1. monoclinic PtNiGe₂ (P2₁/m), (001) in-plane biaxial strain of -1%: SCAN V/N 14.4 Å3/atom
2. orthorhombic Ti₃Pt₃Ni₂ (Ibam): PBE V/N 14.5 Å3/atom
3. cubic Li₂CuBi (Fm3̄m): LDA V/N 15.7 Å3/atom
4. tetragonal KHF₂, uniaxial [110] strain of -0.75%: LDA V/N 12.2 Å3/atom [lab value: unstrained KHF2 (I4/mcm): volume 13.68 Å³/atom (diffraction)]
5. tetragonal Mg₂HgZnO₄ (P4/mmm), (100) in-plane biaxial strain of +1.5%: r²SCAN V/N 11.3 Å3/atom
6. tetragonal SnZnO₂ (P4mm), at 2 GPa: r2SCAN+D3(BJ) V/N 14.6 Å3/atom
7. tetragonal PbTiO₃ (P4mm): LDA V/N 12.1 Å3/atom [lab value: volume 12.63 Å³/atom (diffraction)]
8. orthorhombic SiSe₂ (Ibam), uniaxial [001] strain of -1.2%: PBE+D3 V/N 28.4 Å3/atom [lab value: unstrained SiSe2 (Ibam): volume 28.25 Å³/atom (diffraction)]
9. PtMn3 (Pm-3m): LDA (remark: not the ground state; doubtful) V/N 11.3 Å3/atom [lab value: volume 14.08 Å³/atom (diffraction)]
10. orthorhombic NbVO₄ (Cmmm): vdW-DF2 V/N 11.8 Å3/atom
11. trigonal Hf₂TiC₃ (P3̄m1), (0001) in-plane biaxial strain of +0.75%: PBE V/N 11.9 Å3/atom
12. cubic K₂CuGaH₆ (Fm3̄m), at 3 GPa: revPBE V/N 10.9 Å3/atom
13. orthorhombic GeSi₃O₈ (Pmmm), uniaxial [001] strain of -1.5%: CHGNet 0.3.0+D3(BJ) (machine-learned potential) V/N 8.2 Å3/atom
14. wurtzite MgTe (P6₃mc), (112̄0) in-plane biaxial strain of +1.6%: r2SCAN+rVV10 V/N 33.9 Å3/atom [lab value: unstrained MgTe (P63mc): volume 32.42 Å³/atom (diffraction)]
15. D023-ZrGa3 (I4/mmm): PET-MAD-S 1.6 (machine-learned potential) V/N 17.1 Å3/atom
16. In2Al4P3As3 (Cm): PBEsol V/N 23.2 Å3/atom